First-principles data

formula, symmetry, case, method, result, expt.
ordered In0.5Ga0.5As0.5Sb0.5, No. 25, at 2 GPa, PBEsol, density of states N(E) averaged over approximately EF ± 0.2 eV 0.376 states/eV per atom, -
Pt2PdNiSi4, No. 6, +0.75% biaxial strain in the (001) plane, PW91, density of states N(E) averaged over approximately EF ± 0.2 eV 0.254 states/eV per atom, -
Hg2MgSe2Te, Immm, -, PBEsol, density of states N(E) averaged over approximately EF ± 0.2 eV 0.376 states/eV per atom, -
TaTiRu2, No. 123, -3% biaxial strain in the (100) plane, PBE, density of states N(E) averaged over approximately EF ± 0.2 eV 0.768 states/eV per atom, -
CoNi3, R-3m, "-1.5% uniaxial strain along [0001], other dimensions held", LDA, density of states N(E) averaged over approximately EF ± 0.2 eV 1.268 states/eV per atom; mean Fermi velocity ⟨vF⟩ 2.818 10⁵ m/s; DOS spin polarization near EF -72.12 %; highest spin magnetic moment among all atomic sites 1.558 μB, "unstrained CoNi3 (alloy, Fm-3m): ordered moment 1.9 μB (for Co, neutron diffuse scattering)"
CrCoB2, Pmn21, -, RPBE, density of states N(E) averaged over approximately EF ± 0.2 eV 0.852 states/eV per atom, -
Bi2Te, P4/nmm, -, r²SCAN+D3(BJ), density of states N(E) averaged over approximately EF ± 0.2 eV 0.551 states/eV per atom, -
WMo3, P2/m, -1.5% biaxial strain in the (001) plane, PW91, density of states N(E) averaged over approximately EF ± 0.2 eV 0.587 states/eV per atom, -
NaYBi6, No. 123, +2.25% uniaxial strain along [001], LDA, density of states N(E) averaged over approximately EF ± 0.2 eV 0.478 states/eV per atom; strain energy 1.185 meV/atom; tension-positive uniaxial stress 0.700 GPa, -
orthorhombic platinum monosilicide, No. 62, -, PBEsol, density of states N(E) averaged over approximately EF ± 0.2 eV 0.225 states/eV per atom; Voigt–Reuss–Hill shear modulus 76.17 GPa; aggregate Young's modulus Y (VRH) 202.4 GPa, -
tantalum(III) nitride (TaN), No. 194, -, r²SCAN+rVV10, density of states N(E) averaged over approximately EF ± 0.2 eV 0.237 states/eV per atom; mean Fermi velocity ⟨vF⟩ 5.047 10⁵ m/s, -
CaLuAl4Ge4, P2/m, on the lattice of SrLuAl4Ge4, r2SCAN, density of states N(E) averaged over approximately EF ± 0.2 eV 0.202 states/eV per atom, -
NbGe2Sb, No. 160, -, PBEsol, density of states N(E) averaged over approximately EF ± 0.2 eV 0.572 states/eV per atom; mean Fermi velocity ⟨vF⟩ 3.546 10⁵ m/s, -
TiNbO4, No. 119, "+1.6% biaxial strain in the (001) plane, other dimensions held", PBE, density of states N(E) averaged over approximately EF ± 0.2 eV 0.595 states/eV per atom; DOS spin polarization near EF 74.59 %; highest spin magnetic moment among all atomic sites 0.468 μB; strain energy 8.099 meV/atom; half-trace of the in-plane stress tensor (compression negative) 6.548 GPa, -
LiZrS2, No. 160, -, r2SCAN, density of states N(E) averaged over approximately EF ± 0.2 eV 0.370 states/eV per atom; mean Fermi velocity ⟨vF⟩ 5.300 10⁵ m/s, -
SbGaN2, No. 115, -, PBEsol, density of states N(E) averaged over approximately EF ± 0.2 eV 0.367 states/eV per atom; mean Fermi velocity ⟨vF⟩ 4.027 10⁵ m/s, -